First-principles data

Task: estimate the DFT-r2SCAN result for a neutral Mg-on-Ti antisite (Mg_Ti) in dimagnesium titanate (Mg₂TiO₄) (Pbam) (28-atom cell).
Answer: theoretical widest gap near the Fermi level 2.688 eV and theoretical gap between filled and empty levels 0.000 eV

Task: estimate the DFT-HSE06 result for a substitutional O impurity at the S site (O_S) in ordered MgS₀.₂₅Te₀.₇₅ (Pmn2₁) (1 in 4).
Answer: theoretical widest gap near the Fermi level 2.677 eV and theoretical gap between filled and empty levels 2.677 eV

Q: What does DFT-HSE06 give for a substitutional As impurity at the S site (As_S) (site 3 of 4) in RbSbS₂ (P1̄) (1 in 16)?
A: The theoretical widest gap near the Fermi level is 1.309 eV, the theoretical gap between filled and empty levels is 1.215 eV, the net spin moment of the cell is 1 μB and the largest spin moment on one atom is 0.477 μB.

Task: estimate the r2SCAN+D3(BJ) result for S substituting for O (next to 1 Ge, 1 Hf and 1 Si) in HfGeSi2O8 (Cmm2) (1 in 16).
Answer: theoretical widest gap near the Fermi level 3.461 eV and theoretical gap between filled and empty levels 3.461 eV

Q: What does DFT-HSE06 give for a substitutional Se impurity at the Cl site (Se_Cl) in LiH₂OCl (Pmma) (1 in 8)?
A: The theoretical widest gap near the Fermi level is 3.379 eV, the theoretical gap between filled and empty levels is 1.854 eV, the net spin moment of the cell is 1 μB and the largest spin moment on one atom is 0.479 μB.

Q: What does TPSS give for AlSiP₃ (Pnma)?
A: The theoretical widest gap near the Fermi level is 0.431 eV and the theoretical gap between filled and empty levels is 0.431 eV.

Q: What does DFT-HSE06 give for a substitutional Cu impurity at the Cd site (Cu_Cd) (site 2 of 2) in Mg₃Cd₂HgS₆ (Cm) (1 in 6)?
A: The theoretical widest gap near the Fermi level is 1.283 eV, the theoretical gap between filled and empty levels is 1.062 eV, the net spin moment of the cell is 1 μB and the largest spin moment on one atom is 0.573 μB.

Experimentally, undoped Sr3V2O8 (R-3m) has a band gap of 3.75 eV (powder, UV-vis diffuse reflectance).
Q: What does HISS give for Nb substituting for V in Sr3V2O8 (R-3m) (1 in 4)?
A: The theoretical widest gap near the Fermi level is 6.036 eV and the theoretical gap between filled and empty levels is 6.036 eV.

When undoped InP (zincblende, F-43m) is measured, the band gap is 1.34 eV (300 K, direct).
Q: What does HISS give for Lu substituting for In in zinc-blende InP (F-43m) (1 in 16)?
A: The theoretical widest gap near the Fermi level is 2.047 eV and the theoretical gap between filled and empty levels is 2.047 eV.

Task: estimate the HSE06+D3(BJ) result for a substitutional Y impurity at the Sc site (Y_Sc) (site 2 of 2) in Sc₂BiSbTe₆ (P1) (1 in 6).
Answer: theoretical widest gap near the Fermi level 1.119 eV and theoretical gap between filled and empty levels 1.119 eV

Q: What does DFT-HSE06 give for the neutral O vacancy (V_O) (site 2 of 4) in Ba₂YB₂O₆Cl (P2₁/m) (48-atom cell)?
A: The theoretical widest gap near the Fermi level is 3.326 eV and the theoretical gap between filled and empty levels is 3.326 eV.

Experiment gives TiO2 (Pbcn) a band gap of 3.18 eV (powder, nanostructure, valence-loss EELS and UV-VIS diffuse reflectance).
Q: What does LDA+U give for a substitutional Cu impurity at the Ti site (Cu_Ti) in titanium(IV) oxide-II (Pbcn) (25% Cu)?
A: The theoretical widest gap near the Fermi level is 1.436 eV and the theoretical gap between filled and empty levels is 0.000 eV.

Task: estimate the HSE06+D3(BJ) result for HfTi₂SnS₈ (P2/m).
Answer: theoretical widest gap near the Fermi level 0.559 eV and theoretical gap between filled and empty levels 0.559 eV

Task: estimate the B3PW91 result for a neutral Bi-on-Se antisite (Bi_Se) (site 5 of 6) in β-KP₂BiSe₆ (40-atom cell).
Answer: theoretical widest gap near the Fermi level 1.495 eV, theoretical gap between filled and empty levels 1.495 eV, net spin moment of the cell 1 μB and largest spin moment on one atom 0.346 μB

Q: What does DD-PBE0 give for CsRbY2Se4 (P-6m2)?
A: The theoretical widest gap near the Fermi level is 3.187 eV and the theoretical gap between filled and empty levels is 3.187 eV.

Task: estimate the DFT-HSE06 result for a substitutional Sn impurity at the Ge site (Sn_Ge) in Ag₂HgGeSSe₃ (Cm) (1 in 4).
Answer: theoretical widest gap near the Fermi level 0.686 eV and theoretical gap between filled and empty levels 0.686 eV

Experimentally, undoped GaSe (P-6m2) has a band gap of 1.99 eV (micro-photoluminescence peak at room temperature).
Q: What does PBEsol+SOC give for a substitutional Hf impurity at the Ga site (Hf_Ga) (site 1 of 2) in ε-gallium monoselenide (1 in 16) (remark: doubtful: the moment doesn't fit the electron count, so bands are partly filled on this k-mesh)?
A: The theoretical widest gap near the Fermi level is 0.598 eV and the theoretical gap between filled and empty levels is 0.000 eV.

Q: What does DSH give for a substitutional Hg impurity at the Na site (Hg_Na) in NaAgF₂ (R3̄m) (1 in 7) (remark: doubtful: a missing or small moment may come from starting with too little spin, or none)?
A: The theoretical widest gap near the Fermi level is 3.456 eV, the theoretical gap between filled and empty levels is 0.000 eV, the net spin moment of the cell is 0.000 μB and the largest spin moment on one atom is 0.000 μB.

Task: estimate the PBE0-1/3 result for HfMoSb₄ (Cm) (remark: doubtful).
Answer: theoretical widest gap near the Fermi level 1.109 eV and theoretical gap between filled and empty levels 1.109 eV

Task: estimate the DFT-HSE06 result for InAl2PAs2 (P3m1).
Answer: theoretical widest gap near the Fermi level 1.622 eV and theoretical gap between filled and empty levels 1.622 eV

Measurements on BaAl2O4 (P63) find an optical gap of 6.5 eV (roughly, at 10 K, by ultraviolet excitation spectroscopy, on a powder).
Q: What does DD-r2SCANH give for paraelectric barium aluminum oxide?
A: The theoretical widest gap near the Fermi level is 7.422 eV and the theoretical gap between filled and empty levels is 7.422 eV.

Task: estimate the DFT-HSE06 result for a substitutional In impurity at the Al site (In_Al) in Ga₅AlSb₆ (Pmm2) (1 in 4).
Answer: theoretical widest gap near the Fermi level 0.853 eV and theoretical gap between filled and empty levels 0.853 eV

Experimentally, CuInTe2 (I-42d) has a band gap of 0.95 eV (chalcopyrite, 298 K).
Task: estimate the DD-RSH-CAM result for chalcopyrite copper indium ditelluride.
Answer: theoretical widest gap near the Fermi level 1.109 eV and theoretical gap between filled and empty levels 1.109 eV

Task: estimate the DFT-HSE06 result for Cd7ZnSe5Te3 (Pm).
Answer: theoretical widest gap near the Fermi level 1.315 eV and theoretical gap between filled and empty levels 1.315 eV

Task: estimate the DFT-HSE06 result for the neutral S self-interstitial (Sᵢ) in Tl₂PbHfS₄ (C2/c) (32-atom cell).
Answer: theoretical widest gap near the Fermi level 1.699 eV and theoretical gap between filled and empty levels 1.699 eV

Task: estimate the DFT-HSE06 result for a substitutional N impurity at the O site (N_O) (next to 1 H and 1 Se) in potassium biselenite (KHSeO₃) (P1̄) (1 in 12).
Answer: theoretical widest gap near the Fermi level 2.893 eV, theoretical gap between filled and empty levels 2.553 eV, net spin moment of the cell 1 μB and largest spin moment on one atom 0.600 μB

Task: estimate the DFT-HSE06 result for a substitutional Br impurity at the Se site (Br_Se) in a sheet of ordered GeSe₀.₅Te₀.₅ (under +0.75% of biaxial strain in its plane, 11.1% Br).
Answer: theoretical widest gap near the Fermi level 0.985 eV and theoretical gap between filled and empty levels 0.000 eV

Q: What does TASK give for a substitutional In impurity at the Tl site (In_Tl) (next to 3 F and 3 O) in Tl₃TeO₃F₃ (R3) (1 in 9)?
A: The theoretical widest gap near the Fermi level is 1.933 eV and the theoretical gap between filled and empty levels is 1.933 eV.

Measurements on SiC (P63mc) find a band gap of 3.2 eV (2H).
Q: What does DFT-r2SCAN give for 2H-SiC (P63mc)?
A: The theoretical widest gap near the Fermi level is 2.657 eV and the theoretical gap between filled and empty levels is 2.657 eV.

Task: estimate the M05 result for Sr substituting for Ca in CaMgVO4F (C2/c) (1 in 4).
Answer: theoretical widest gap near the Fermi level 6.462 eV and theoretical gap between filled and empty levels 6.462 eV

Q: What does DFT-HSE06 give for a neutral Tl vacancy in FrTl2F7 (Cmmm) (30-atom cell)?
A: The theoretical widest gap near the Fermi level is 1.711 eV, the theoretical gap between filled and empty levels is 1.570 eV, the net spin moment of the cell is 3 μB and the largest spin moment on one atom is 0.834 μB.

Q: What does DFT-HSE06 give for a substitutional Hg impurity at the In site (Hg_In) (site 3 of 4) in In₄Ga₃N₇ (Cm) (1 in 12)?
A: The theoretical widest gap near the Fermi level is 0.542 eV and the theoretical gap between filled and empty levels is 0.000 eV.